First-principles data

vacancy-ordered double perovskite Cs2TeBr6 [Fm-3m], (111) surface, 6.3 Å film
functional: LDA
computed minimum direct energy gap: 2.587 eV

SnWMoSe5S [Cm]
functional: r2SCAN+D3(BJ)
avg. distance from S to its 2 NNs: 2.393 angstrom
avg. distance from Se to its 2 NNs: 2.593 angstrom

Y4Sc3 [I4/mmm]
functional: PET-OMat-S (machine-learned potential)
ΔEf: 0.06 eV per atom

SrMo2S6 [C2/m]
functional: r²SCAN
lattice parameter a: 5.910 angstrom
unit-cell edge length b: 10.80 angstrom
unit-cell parameter c: 6.748 angstrom
D_calc: 3.676 g/cm3
avg. NN distance rNN: 2.394 angstrom
avg. distance from Mo to its 7 NNs: 2.467 angstrom

Cu2Sb-type MnAlGe, Ga replacing Ge, 1 out of 8
functional: PET-OMat-S (machine-learned potential)
substitution energy: 0.05 eV

Ag2CuInS4 [I-4], (100) surface, 14.0 Å film
functional: LDA
remark: doubtful: it includes the strain energy of another functional's geometry
specific surface energy: 0.60 J/m^2

Nb8Rh [I4/mmm], (110) surface plane, 20.5 Å thin film
functional: HSE06
WF: 4.62 eV

α-CTa2, (11-20) surface plane, 7.7 Å thin film
functional: r²SCAN
WF: 3.57 eV

Ba5Mg [P4/mmm]
functional: PET-MAD-S 1.6 (machine-learned potential)
lowest ω_opt(Γ) (< 0 if imaginary): 28.27 cm^-1

Cs2TeO2F4 [C2/m]
functional: r2SCAN+D4
electron effective mass m*: 0.80 m_0

ZrMoS2Te2 [P3m1]
functional: r2SCAN+rVV10
density of states N(E) averaged over approximately EF ± 0.4 eV: 0.360 states/eV per atom

ordered Mg0.5Hg0.5S, slab cut parallel to the (010) plane, approximately 9 Å thick, indexed in the ordered unit cell, with Pb on the outermost Hg sites
functional: PBEsol
avg. NN distance rNN: 2.422 angstrom
separation of the outermost nuclei along the surface normal: 9.891 angstrom
nearest-neighbour separation between a substitutional atom and the host film: 2.642 angstrom

YRhNiB2C [I-4m2], neutral interstitial C, supercell size: 30 atoms
functional: vdW-DF2
density of states N(E) averaged over approximately EF ± 0.4 eV: 0.290 states/eV per atom

SrPtAl2 [R-3m], (11-20) surface plane, 10.8 Å thin film
functional: SOGGA
computed band-gap energy: 0.00 eV

TaRh2 [Cmcm]
functional: HISS
density of states N(E) averaged over approximately EF ± 0.2 eV: 0.427 states/eV per atom

V2MoSi [Ama2], (110) surface plane, 3.8 Å thin film
functional: HSE06
remark: doubtful: it includes the strain energy of another functional's geometry
specific surface energy: 2.79 J/m^2

SrSnF6 [R-3], neutral F vacancy, supercell size: 32 atoms
functional: HSE06
computed widest band gap in the vicinity of the Fermi level: 3.881 eV
computed HOMO-LUMO gap: 1.972 eV
net spin magnetisation per cell: 1 Bohr magnetons

K3InP2 [C2/c], S replacing P, 1 out of 8
functional: optB88-vdW
remark: doubtful: it includes the strain energy of another functional's geometry
substitution energy: -0.95 eV

Ti2FeIn [P4/mmm]
functional: SevenNet-0 (machine-learned potential)
incompressibility: 127 GPa

Co2Al3 [P-3m1]
functional: PBEsol+DMFT
computed band-gap energy: 0.00 eV

RbK2TlCl4 [P2/m], S substituting for Cl (next to 3 K, 1 Rb and 2 Tl), 1 in 16
functional: HSE06
substitution energy: 3.07 eV

Ca3Hf2TiIr3Ga3 [Imm2]
functional: PBEsol
ΔEf: -0.45 eV per atom

Ac2Cu2O5 [C2/m]
functional: HSE06
computed band-gap energy: 0.00 eV

LaBiTe [Pnma], Sr replacing La, 1 out of 8
functional: HSE06
remark: doubtful: it includes the strain energy of another functional's geometry
substitution energy: 1.17 eV

CaTaNO2 [I4/mcm], (100) surface plane, 5.4 Å thin film
functional: HSE06
computed minimum direct energy gap: 3.682 eV
measured: bulk CaTaNO2 (orthorhombic perovskite, Pnma): band gap = 2.4 eV (powder, diffuse reflectance)

VPdAu [I4mm]
functional: MACE-MPA-0 (machine-learned potential)
lowest ω_opt(Γ) (< 0 if imaginary): 82.45 cm^-1

FeIr5 [Cm], (010) surface plane, 4.1 Å thin film
functional: HSE12s
net magnetic moment μ: 0.62 μB/atom

ordered Sr0.5Ca1.5Ge [Pmc2_1]
functional: PET-OMat-S (machine-learned potential)
lowest ω_opt(Γ) (< 0 if imaginary): 68.91 cm^-1

ordered Sn0.5Ge0.1Si0.4 [Cm], neutral interstitial Ge, pure-element reservoirs, 30-atom supercell
functional: HSE06
remark: doubtful: it includes the strain energy of another functional's geometry
ΔEf: 3.50 eV

Ca2Zn3GaGe4 [P-4m2], neutral Zn antisite on the Ge site (site 3 of 3), pure-element reservoirs, 30-atom supercell
functional: PBEsol
ΔEf: 0.25 eV

alpha-Bi2SeO5 [Aem2], neutral Se vacancy, supercell size: 32 atoms
functional: r2SCAN+D3(BJ)
mean radial displacement of the defect's first coordination shell (positive outward): 0.517 angstrom
maximum atomic displacement in the host lattice: 1.169 angstrom

ScO2 [C2/m]
functional: HSE06
computed band-gap energy: 5.23 eV